DFT results

Ag4 Ca1 Sb2 (R-3m, #166); DFT-PBEsol; volume per atom 21.3 Å^3/atom
Cu1 Ti2 Zr3 (P4/mmm, #123); MACE-MPA-0 (machine-learned potential); volume per atom 19.3 Å^3/atom
As4 Cs1 Mg3 Rb1 Si1 (P2, #3); DFT-PBEsol; volume per atom 27.0 Å^3/atom
H4 Mg2 Pd1 (I4/mmm, #139); PET-MAD-S 1.6 (machine-learned potential); volume per atom 9.0 Å^3/atom
Cl6 Cs2 Zr1 (P-3m1, #164); DFT-HSE06; volume per atom 33.0 Å^3/atom [measured: Cl6 Cs2 Zr1 (Fm-3m): volume 31.31 Å³/atom (diffraction)]
Pb1 S2 (Fd-3m, #227); LAK; volume per atom 27.4 Å^3/atom
HfNi4Ga (Cmmm); BEEF-vdW; volume per atom 13.4 Å^3/atom
Cu2 Ga1 Rh1 (P4/mmm, #123), +1% uniaxial strain along [110]; DFT (LDA); volume per atom 12.3 Å^3/atom
AgZn3InS5 (P1), at 4 GPa; DFT-PBEsol; volume per atom 19.9 Å^3/atom
H1 Li1 O3 Pr2 (Immm, #71); DFT-PBEsol; volume per atom 11.1 Å^3/atom
Ag5 Al1 (P4/mmm, #123), -0.75% uniaxial strain along [100]; PET-OMAD-S (machine-learned potential); volume per atom 16.3 Å^3/atom
Ge1 O1 (Pmn2_1, #31); r2SCAN+rVV10; volume per atom 15.3 Å^3/atom
Al2 Ru4 Ti1 W1 (P4/mmm, #123); LAK; volume per atom 14.4 Å^3/atom
MnHfBr6 (R-3); DFT-HSE06; volume per atom 29.7 Å^3/atom
Al2 Au2 Ba1 Mg1 (P-3m1, #164); r2SCAN+SOC; volume per atom 23.0 Å^3/atom
K2 Li2 Sn1 Te4 (Fmm2, #42), +3.6% biaxial strain in the (001) plane; DFT-PBEsol; volume per atom 32.5 Å^3/atom
NiCo2Si3 (P4/mmm); PET-OMAD-S (machine-learned potential); volume per atom 10.6 Å^3/atom
Si2 Ta1 (Cmcm, #63); DFT-r2SCAN; volume per atom 14.9 Å^3/atom [measured: Si2 Ta1 (P6422): volume 14.47 Å³/atom (diffraction)]
Al2 Cu1 Ta1 (P4/mmm, #123); DFT (LDA); volume per atom 14.2 Å^3/atom
Bi4 K1 Rb3 Sr4 (I4mm, #107), +2.4% biaxial strain in the (001) plane; SevenNet-0+D3(BJ) (machine-learned potential) (remark: doubtful: it relaxed to a cell whose proportions differ from the given one's by over 8%); volume per atom 46.7 Å^3/atom
Ni2 Ti1 (Fd-3m, #227); HSEsol; volume per atom 11.8 Å^3/atom
Au1 Cu1 Si2 Sr1 (I-4m2, #119), -1.6% uniaxial strain along [001]; PET-OMAD-S (machine-learned potential); volume per atom 18.0 Å^3/atom
Cr3 Ta4 (P6/mmm, #191), +3.6% uniaxial strain along [0001]; HISS+SOC; volume per atom 15.5 Å^3/atom
wurtzite ZnO (P6_3mc, #186); DFT-HSE06; volume per atom 11.9 Å^3/atom [measured: volume 11.80 Å³/atom (diffraction)]
C3 In1 Lu1 N6 (R3c, #161); DFT (LDA); volume per atom 14.2 Å^3/atom
Mo1 Ta3 (Immm, #71); PET-OMAD-S (machine-learned potential); volume per atom 17.0 Å^3/atom
Bi1 Cr1 O3 (R3c, #161); DFT-PBEsol; volume per atom 11.6 Å^3/atom [measured: Bi1 Cr1 O3 (C2/c): volume 11.78 Å³/atom (7 K, diffraction)]
Cu1 Hf1 In1 Pd1 (F-43m, #216); MS1; volume per atom 16.6 Å^3/atom
Fe1 Hf1 Rh2 (P4/mmm, #123); HSE12 (remark: not the ground state; doubtful: the cell isn't fully relaxed); volume per atom 15.3 Å^3/atom
Au1 Li1 Te1 (F-43m, #216); DFT-HSE06; volume per atom 22.2 Å^3/atom
Cd6SeTe5 (P3m1); DFT-r2SCAN; volume per atom 34.2 Å^3/atom
B4 Ga1 P4 Sb1 (I-4, #82); DFT-r2SCAN; volume per atom 14.3 Å^3/atom